HSE run on Cs2PdH2 in I4/mmm, neutral Pd vacancy, 25-site supercell finished: calculated largest energy gap near the Fermi level = 2.222 eV, calculated electronic gap between occupied and empty levels = 2.222 eV
r²SCAN run on Zr3Ir in I-42m finished: volume per atom = 20.7 Å3/atom [experimental value: volume 20.59 Å³/atom (diffraction)]
r²SCAN run on Y4PtZn2Al in R-3m, (11-20) surface, 7.5 Å film finished: electronic density of states near the Fermi level (within about 0.2 eV) = 0.694 states/eV per atom
r²SCAN run on Zr5Sn4 in P6_3/mcm, Pb at the Sn position (8-fold site), dopant: Pb, 6.25% finished: electronic density of states near the Fermi level (within about 0.4 eV) = 0.550 states/eV per atom
WC run on In3GaAl2P6 in Pm, neutral P vacancy (site 2 of 6), 24-site supercell finished: calculated electronic gap between occupied and empty levels = 0.000 eV
GGA-PBEsol run on KUF6 in R-3 finished: cell length a = 7.652 Å, c lattice constant = 7.963 Å, density ρ = 4.826 g/cm^3, mean nearest-neighbor separation = 2.172 Å, shortest interatomic distance d_min = 2.073 Å
GGA-PBEsol run on NpIrSn(10-10) surface in P-62m, 12.6 Å thick film finished: mean nearest-neighbor separation = 2.752 Å, slab thickness between the outermost nuclei = 11.06 Å, shortest interatomic distance d_min = 2.667 Å
HSE run on GaN in P4_2/mnm, In at the Ga position, on 1 of 16 sublattice sites finished: cell length a = 5.505 Å, c lattice constant = 3.204 Å, avg. dopant–NN distance (4 neighbors) = 2.111 Å, change in average atomic volume = 1.999 %
GAM run on PtCu3Al3 in R3m, Hg at the Al position (next to 9 Al and 3 Pt), on 1 of 12 sublattice sites (remark: doubtful: it includes the strain energy of another functional's geometry) finished: substitutional energy = 2.30 eV
HSE12 run on Ti4In, (010) surface slab, ~8 Å thick ({001} of the parent tetragonal lattice), outermost In replaced by Tl (remark: doubtful) finished: WF = 3.90 eV
HSE run on Ga2Te5(101) surface in I4/m, 20.6 Å thick film finished: E_surf = 0.25 J/m²
r²SCAN run on Cd2HgSeTe2 in Cm, neutral Cd vacancy (next to 2 Se and 2 Te), 36-site supercell finished: mean outward NN displacement Δr around the defect = -0.195 Å, largest displacement of a host atom = 0.315 Å
SevenNet-0 (machine-learned potential) run on Ta4FeCo in I422 finished: ΔE_f = -0.27 eV/atom
GGA-PBEsol run on ordered CaAs1.75P0.25 in Cm finished: calculated energy gap = 0.00 eV
GGA-PBEsol run on β1-Cu3Al, Mg at the Cu position (next to 4 Al and 4 Cu), on 1 of 24 sublattice sites finished: substitutional energy = 0.71 eV
r²SCAN run on NiCuC4N4, isolated sheet finished: ionisation energy = 6.57 eV